WC gives CdHgZnS3 (P3m1) a calculated band gap of 0.45 eV.
DFT (LDA) gives Ta2SbAsO10 (Pm) (10 GPa) (remark: doubtful) a density of states within about 0.4 eV of the Fermi level of 0.077 states/eV per atom.
As measured, CdS (hexagonal, P63mc) at ambient pressure has a density of 4.82 g/cm³ (298 K). DFT-PBE gives cadmium sulfide (P63mc) (4.5 GPa) a lattice constant a of 4.093 Å, a lattice constant c of 33.40 Å, a density of 4.951 g/cm³, a mean distance to the nearest neighbour of 2.506 Å, a shortest distance from S to its first shell of neighbours of 2.505 Å and a longest distance from S to its first shell of neighbours of 2.507 Å.
DFT-PBEsol gives Sn3Ge4Se4Te3 (R3m) (remark: doubtful: the gap is so narrow that the bands may be inverted) an electron effective mass of 0.10 electron masses.
As measured, AlN (P63mc) has a volume of 10.43 Å³/atom (diffraction). SCAN predicts that AlN (Fm-3m) has a volume of 8.2 Å³ per atom.
DFT-PBE predicts that MnCu5 (P2/m) ([001] axis strained by +2.25%, remaining dimensions unchanged) has a density of states within about 0.2 eV of the Fermi level of 0.460 states/eV per atom, a spin polarisation near the Fermi level of -32.43 %, a largest spin moment on one atom of 3.413 μB, an energy relative to the unstrained cell of 3.940 meV/atom and a uniaxial stress, positive in tension of 4.794 GPa.
DFT-PBEsol gives ZrClF (P63/mmc) a density of states within about 0.2 eV of the Fermi level of 1.004 states/eV per atom.
rVV10 predicts that Pb2CoCdO4 (P4/mmm) has a density of states within about 0.2 eV of the Fermi level of 0.605 states/eV per atom, a spin polarisation near the Fermi level of -53.04 % and a largest spin moment on one atom of 1.137 μB.
PBE+U predicts that CaNdFeO4 (Cmc21) has a formation energy of -2.92 eV per atom.
DFT-PBE predicts that FeCoGeSi (P21) has a magnetic moment of 0.26 μB per atom.
DFT-PBEsol predicts that Ag2NiSn (Pm) (+1.2% biaxial strain in the (001) plane) has a volume of 16.8 Å³ per atom.
PET-OMAD-S+D3(BJ) (machine-learned potential) gives β-InSe (P63/mmc) an elastic constant C44 of 7.37 GPa and a Poisson's ratio (Hill average) of 0.321.
r²SCANh gives RuGa3 (P42/mnm) a calculated band gap of 1.06 eV.
DFT-PBE gives Co2NiSn2S2 (C2/m) a formation energy of -0.31 eV per atom.
DFT-PBE gives CsKSnCl6 (F-43m) (remark: doubtful) a hole mass (harmonic mean over directions) of 1.933 m_e.
revPBE predicts that TiMoN2 (P-3m1) has a mean Fermi velocity of 3.655 10⁵ m/s.